First-principles data

## InGa3S4 (space group P3m1), As substituting for S (site 2 of 4), 1 in 16
HSE06 results
calculated widest DOS gap near the Fermi level EF: 1.256 eV
calculated energy gap between occupied and unoccupied states: 0.078 eV
total spin moment ms of the cell: 0.998 μB
largest atomic spin magnetic moment: 0.215 μB

## CdTiCl6, Hf_Ti defect in a sheet, 1 in every 4 substituted
LDA results
calculated widest DOS gap near the Fermi level EF: 1.984 eV
calculated energy gap between occupied and unoccupied states: 1.984 eV

## Al3PAs2 (space group Cc), neutral As vacancy (site 1 of 2), 36-atom cell
PBEsol results
remark: doubtful: the moment doesn't fit the electron count, so bands are partly filled on this k-mesh
calculated widest DOS gap near the Fermi level EF: 0.785 eV
calculated energy gap between occupied and unoccupied states: 0.000 eV

## Cu2InAlO4 (space group P-3m1)
TPSS results
calculated widest DOS gap near the Fermi level EF: 0.579 eV
calculated energy gap between occupied and unoccupied states: 0.579 eV

## CSi5N8 (space group I-4)
PBEsol results
calculated widest DOS gap near the Fermi level EF: 2.147 eV
calculated energy gap between occupied and unoccupied states: 2.147 eV

## CsAlO2 (space group I4_1/amd), Hg_Al defect, 1-in-8 doping, with -1% equibiaxial strain parallel to (001)
PBEsol results
calculated widest DOS gap near the Fermi level EF: 2.870 eV
calculated energy gap between occupied and unoccupied states: 0.000 eV

## GeSi3O8 (space group Cmmm), Va_O⁰ defect (site 3 of 3), simulation box of 24 atoms
r²SCAN0 results
calculated widest DOS gap near the Fermi level EF: 4.720 eV
calculated energy gap between occupied and unoccupied states: 4.720 eV

## HfTiCl8 (space group P2), I_Cl defect (site 4 of 4), 1 in every 24 substituted
HSE06 results
calculated widest DOS gap near the Fermi level EF: 2.818 eV
calculated energy gap between occupied and unoccupied states: 2.818 eV

## GeSi9 (space group R3m), Ge_Si⁰ defect (site 3 of 9), simulation box of 30 atoms
HSE06 results
calculated widest DOS gap near the Fermi level EF: 1.118 eV
calculated energy gap between occupied and unoccupied states: 1.118 eV

## SnSiS2Se2 (space group Pm), Se_i⁰ defect, simulation box of 24 atoms
PBE+D3(BJ) results
calculated widest DOS gap near the Fermi level EF: 0.428 eV
calculated energy gap between occupied and unoccupied states: 0.428 eV

## LaYO3 (space group P1)
PBEsol results
calculated widest DOS gap near the Fermi level EF: 3.341 eV
calculated energy gap between occupied and unoccupied states: 3.341 eV

## Mg2Pd3O8 (space group P6_3mc)
B3LYP results
calculated widest DOS gap near the Fermi level EF: 2.808 eV
calculated energy gap between occupied and unoccupied states: 2.808 eV

## LuTlSe2 (space group R-3m), Va_Se⁰ defect, simulation box of 28 atoms
PBEsol results
calculated widest DOS gap near the Fermi level EF: 0.525 eV
calculated energy gap between occupied and unoccupied states: 0.511 eV

## GaAl5N6 (space group P31m)
HSE06@PBE results
calculated widest DOS gap near the Fermi level EF: 4.947 eV
calculated energy gap between occupied and unoccupied states: 4.947 eV

## alpha-GeTe (space group R3m)
optB88-vdW results
calculated widest DOS gap near the Fermi level EF: 0.482 eV
calculated energy gap between occupied and unoccupied states: 0.482 eV
lab value: band gap = 0.6 eV (distorted rock salt)

## RbLaO2 (space group R-3m)
PBE results
calculated widest DOS gap near the Fermi level EF: 3.527 eV
calculated energy gap between occupied and unoccupied states: 3.527 eV